Crystal & Space group & Case & Functional & Remark & Result & observed \\
\hline
AlB2N3 & Cm, No. 8 & under biaxial strain of -1.2% in the (001) plane & MS2 & - & CBM effective mass 1.01 m_0 & - \\
Cd2Si2P3I3 & Cm, No. 8 & at a pressure of 4 GPa & LDA & - & DOS near E_F (about ±0.2 eV) 0.351 states/eV per atom & - \\
α-Sn & Fd-3m & - & PBEsol+SOC & - & volume per atom 34.9 A^3/atom & volume 34.19 Å³/atom (diffraction) \\
SnTi2PbO6 & P4/mmm, No. 123 & - & B3LYP & - & calculated min. direct gap 2.690 eV & - \\
Y2ScAlO6 & P-6m2 & +0.5% biaxial strain in the (0001) plane & PBEsol & - & frequency of the lowest Γ-point optical mode (negative values denote imaginary frequencies) 102.2 cm-1 & - \\
ordered Mo0.75W0.25S2 & Pmm2, No. 25 & under biaxial strain of -1.6% in the (010) plane & PBE+D3(BJ) & - & lattice parameter along the a axis 3.099 Å; unit-cell parameter b 12.15 Å; unit-cell edge length c 5.369 Å; calculated density 5.981 g/cm^3; mean NN distance 2.390 Å; shortest bond length from Mo to its first coordination sphere 2.388 Å & - \\
Ba2FeWO6 & Fm-3m & - & PBEsol & - & bulk elastic modulus 153 GPa & - \\
PbAuYMg & F-43m, No. 216 & under biaxial strain of +2% in the (001) plane & AM05 & - & volume per atom 23.0 A^3/atom & - \\
InZnSc6C2 & P4/mmm, No. 123 & - & MACE-MPA-0 (machine-learned potential) & - & volume per atom 18.3 A^3/atom & - \\
AlZr2N MAX phase & - & under biaxial strain of +2% in the (0001) plane & r2SCAN & - & DOS near E_F (about ±0.2 eV) 0.386 states/eV per atom & - \\
ordered Ge1.5Si1.5N4 & Pm, No. 6 & -1.5% [100] uniaxial strain & PBEsol & - & harmonic average of the effective mass of holes over crystal directions 1.273 m_0; total energy per atom referenced to zero strain 2.019 meV/atom; uniaxial stress (tension positive) -3.632 GPa & - \\
Al2Ga5InP8 & Cm, No. 8 & - & PET-OMat-S+D3(BJ) (machine-learned potential) & without LO-TO splitting & highest Γ-point phonon frequency 458 cm-1 & - \\